Compound & Symmetry & System & Theory & Remark & Result & lab value \\
\hline
Ge₄BiSb₃Te₁₀ & Pm & - & revPBE & doubtful: the gap is so narrow that the bands may be inverted & hole mass (harmonic mean over directions) 0.240 m_e & - \\
Ga₄Al₂P₃Sb₃ & Cm & - & LDA & doubtful: the gap is so narrow that the bands may be inverted & hole mass (harmonic mean over directions) 0.149 m_e & - \\
β-V2O5 & P21/m & - & PBE+D3(BJ) & - & hole mass (harmonic mean over directions) 2.767 m_e & - \\
SnSiGe2O8 & C2 & - & r2SCAN & - & hole mass (harmonic mean over directions) 3.156 m_e; highest zone-centre vibration of the computed cell 1060 cm⁻¹; energy of mixing from SnSi3O8 and SnGe3O8 in the C2 structure 3.850 meV/atom & - \\
B2CSe & - & sheet & PBEsol & - & hole mass (harmonic mean over directions) 0.249 m_e & - \\
lead bromide (PbBr₂) & P6₃mc & free-standing 2D crystal, 2 layers & rVV10 & doubtful & hole mass (harmonic mean over directions) 1.821 m_e & - \\
Ge₂SnSi₃N₈ & Pm & - & PBE & doubtful & hole mass (harmonic mean over directions) 2.768 m_e & - \\
MoSeTe & P63mc & - & rev-vdW-DF2 & - & hole mass (harmonic mean over directions) 1.159 m_e & - \\
ZrHf3O8 & C222 & - & PBE+U & doubtful & hole mass (harmonic mean over directions) 1.899 m_e & - \\
CsTlSnCl₆ & F4̄3m & - & WC & doubtful & hole mass (harmonic mean over directions) 1.515 m_e & - \\
bismuth telluride (Bi₂Te₃) & R3̄m & free-standing 2D crystal, 3 layers & r2SCAN+rVV10 & - & hole mass (harmonic mean over directions) 0.446 m_e & - \\
SnHfO₃ & R3̄ & - & rev-vdW-DF2 & - & hole mass (harmonic mean over directions) 0.578 m_e & - \\
rock salt barium telluride & Fm3̄m & - & LDA & - & hole mass (harmonic mean over directions) 0.343 m_e & - \\
InGaSe₂ & R3m & - & PBE+D3(BJ) & - & hole mass (harmonic mean over directions) 0.121 m_e & - \\
rhombohedral molybdenum disulfide & - & - & PBEsol & - & hole mass (harmonic mean over directions) 0.683 m_e & MoS2 (2H, P63/mmc): hole mass 0.8 m_e (in the basal plane, 20 K, ARPES) \\
WMo3Se3S3Te2 & Pm & - & PBE+D3(BJ) & - & hole mass (harmonic mean over directions) 3.167 m_e; energy of mixing from WMo3Se6Te2 and WMo3S6Te2 in the Pm structure -2.018 meV/atom & - \\
ZrGeSi₄N₈ & Pm & - & GLLB-SC & - & hole mass (harmonic mean over directions) 1.584 m_e & - \\
Cs₃KAg₄Ti₂Te₈ & Amm2 & - & r2SCAN & - & hole mass (harmonic mean over directions) 0.438 m_e; energy of mixing from Cs2Ag2TiTe4 and K2Ag2TiTe4 in the P42/mcm structure 2.463 meV/atom & - \\
W₂MoS₃Se₃ & Cm & free-standing 2D crystal, 2 layers & PBE+D3(BJ) & - & hole mass (harmonic mean over directions) 1.118 m_e & - \\
ScInN2 & P4/mmm & - & PBE & doubtful & hole mass (harmonic mean over directions) 0.532 m_e & - \\
InGaS2 & P63mc & - & optB88-vdW & - & hole mass (harmonic mean over directions) 0.288 m_e & - \\
Mg₃CdO₄ & P4̄3m & - & PBE+D3(BJ) & - & hole mass (harmonic mean over directions) 1.488 m_e; shear modulus (Hill average) 36.63 GPa; Young's modulus (Hill average) 99.40 GPa; highest zone-centre vibration of the computed cell 525.0 cm⁻¹; energy of mixing from CdO and MgO in the F-43m structure 7.805 meV/atom; Poisson's ratio (Hill average) 0.357 & - \\
Ga₂YInAl₂N₆ & Cm & - & PBEsol & doubtful & hole mass (harmonic mean over directions) 0.829 m_e & - \\
CsRbK2Nb4O12 & I4/mmm & - & r2SCAN+rVV10 & doubtful & hole mass (harmonic mean over directions) 1.468 m_e & - \\